Calculated properties

* BaNiS2 (P4/nmm), (100)-oriented surface, 6.6 Å film: r2SCAN (remark: doubtful: it includes the strain energy of another functional's geometry) surface energy σ 0.7 J m⁻²
* Y2Sc3AlN6 (C2/m), (010)-oriented surface, 9.7 Å film: PBE CBM depth below vacuum 2.0 eV
* WGeSi (Cm): MACE-MPA-0 (machine-learned potential) volume 14 A^3/atom
* CdHfO3 (C2/m), (001)-oriented surface, 7.1 Å film: LDA ionization potential (IP) 6.6 eV
* B2NP (R3m), (11-20)-oriented surface, 5.8 Å film: rVV10 ionization potential (IP) 5.5 eV
* MgZnCl4 (C2/m), 2D sheet, 2 layers: PBE+D3(BJ) CBM depth below vacuum 3.4 eV
* YPdGe (F-43m), (110) surface, 11.4 Å film: PBEsol workfunction 3.5 eV
* GeSi5N8 (Pm), C substituting for N (site 7 of 8), 1 in 16: PBEsol net magnetic moment of the simulation cell (spin only) 1 μ_B, maximum spin magnetic moment on a single atom 0.342 μ_B
* monoclinic ZrO2 (P21/c), (001)-oriented surface, 7.8 Å film: HSE06@PBE CBM depth below vacuum 2.5 eV [observed: ZrO2 (phase not stated): electron affinity 2.4 eV]
* AlVTe4 (P2/m): PBE+D3(BJ) cell parameter a 6.115 Å, lattice constant b 3.649 Å, length of lattice vector c 6.810 Å, mass density 6.431 g/cm^3, avg. NN distance rNN 2.694 Å, cell angle beta (conventional cell) 91.24 deg
* Mg3Cd (Pm-3m): PBEsol formation energy from the elements -0.1 eV per atom [observed: Mg3Cd (P63/mmc): formation enthalpy -22.6 kJ/mol (298 K)]
* In5NAs4 (R3m), (11-20) surface, 8.5 Å film: r2SCAN (remark: doubtful: it includes the strain energy of another functional's geometry) surface energy σ 0.4 J m⁻²
* CsErS4 (P4/nbm): HSE06+D3(BJ)-ATM (remark: not the ground state) magnetization M 0.5 μ_B/atom
* SnGe2CSi8 (P1): PET-OMAD-S (machine-learned potential) volume 19 A^3/atom
* IrCo2Ga3 (P4/mmm), (110)-oriented surface, 6.2 Å film: PBEsol surface energy σ 1.7 J m⁻²
* MnP-type PtGe (Pnma), (001) surface, 9.1 Å film: r2SCAN surface energy σ 1.2 J m⁻²
* WC-type VN: PBEsol mean Fermi speed 2.524 10⁵ m/s
* Hf2TiC3 (Immm), (010) surface, 6.8 Å film: PBEsol mean density of states in a window of roughly ±0.2 eV centred on EF 0.169 states/eV per atom
* NaCl-type CdS: PET-OMat-S+D3(BJ) (machine-learned potential) formation energy from the elements -0.6 eV per atom [observed: CdS (greenockite, P63mc): formation enthalpy -161.9 kJ/mol (298.15 K)]
* HfZrTiGeO8 (Pmmm): WC volume 11 A^3/atom
* YSc5N6 (P-3m1), Cd replacing Sc (site 3 of 3), 1 in 15: PBEsol cell parameter a 3.223 Å, length of lattice vector c 15.75 Å, average distance from the dopant site to its 6 nearest neighbors 2.401 Å, volume change per atom 1.048 %
* anosovite-type Ta3N5: PBEsol formation energy from the elements -1.2 eV per atom [observed: formation enthalpy -849.8 kJ/mol (powder, high-temperature oxide melt drop solution calorimetry)]
* KGaF4 (I-4m2), (100)-oriented surface, 14.9 Å film: PET-MAD-S 1.6 (machine-learned potential) surface energy σ 0.1 J m⁻²
* chalcopyrite MgSnAs2 (I-42d), (110)-oriented surface, 6.5 Å film: PBE avg. NN distance rNN 2.612 Å, film thickness measured between the outermost atomic centers 4.980 Å, minimum interatomic distance 2.530 Å